Calculations on AgAl3 (P4/mmm, #123) with DFT-r2SCAN (remark: without LO-TO splitting) yield a top optical phonon of 309 cm-1.
Calculations on CaCd2P2 (P-3m1, #164) (at the lattice parameters of CaCd2As2) with PET-OMAD-S (machine-learned potential) (remark: without LO-TO splitting) yield a top optical phonon of 227 cm-1.
With DFT-PBEsol, we obtain for cubic cesium lead tribromide (Pm-3m, #221) ((111) plane strained biaxially by -1.5%) (remark: without LO-TO splitting) a top optical phonon of 109 cm-1.
Calculations on In3AlPAs3 (P3m1, #156) with PET-MAD-S 1.6 (machine-learned potential) (remark: without LO-TO splitting) yield a top optical phonon of 414 cm-1.
Experiment gives Si0.5Ge0.5 (diamond-type random alloy, Fd-3m) a highest zone-centre phonon of 490 cm⁻¹ (film, 300 K, Raman scattering). Calculations on SiGe (P1) (at 10 GPa) with DFT-r2SCAN (remark: without LO-TO splitting) yield a top optical phonon of 516 cm-1.
Calculations on P-gold monobromide (-4.5% uniaxial strain parallel to [100]) with PBE+D4 (remark: without LO-TO splitting) yield a top optical phonon of 239 cm-1.
Calculations on Ba3ZrSn2O9 (P4/mmm, #123) with DFT-PBE (remark: without LO-TO splitting) yield a top optical phonon of 683 cm-1.
Calculations on CoRu (Pm-3m) (on the lattice of CoFe) with DFT-PBEsol (remark: without LO-TO splitting) yield a top optical phonon of 271 cm-1.
Calculations on CdPbS2 (P4/mmm, #123) (at a pressure of 6 GPa) with PET-MAD-S 1.6 (machine-learned potential) (remark: without LO-TO splitting) yield a top optical phonon of 196 cm-1.
With DFT-r2SCAN, we obtain for rock-salt LaSb (Fm-3m) (remark: without LO-TO splitting) a top optical phonon of 122 cm-1.
With DFT-PBEsol, we obtain for V3Fe (Fm-3m, #225) (remark: without LO-TO splitting) a top optical phonon of 308 cm-1.
With PET-OMAD-S (machine-learned potential), we obtain for rock-salt vanadium monocarbide (Fm-3m, #225) (remark: without LO-TO splitting) a top optical phonon of 570 cm-1.
Calculations on SnSrTi2O6 (P4mm, #99) with MACE-MPA-0+D3(BJ) (machine-learned potential) (remark: doubtful: it relaxed to a cell whose proportions differ from the given one's by over 8%; without LO-TO splitting) yield a top optical phonon of 835 cm-1.
With PET-OMat-S (machine-learned potential), we obtain for Pb2Ag2CTe (P-6m2, #187) (remark: without LO-TO splitting) a top optical phonon of 212 cm-1.
When LaTaO4 (P21/c) is measured, the highest zone-centre phonon is 832 cm⁻¹ (polycrystal, 97.5% dense, infrared reflectivity fit). Calculations on lanthanum orthotantalate (P-4m2, #115) with DFT-PBE (remark: without LO-TO splitting) yield a top optical phonon of 626 cm-1.
With PET-OMat-S (machine-learned potential), we obtain for a two-dimensional (2D) nanosheet of molybdenum(IV) selenide (remark: without LO-TO splitting) a top optical phonon of 346 cm-1.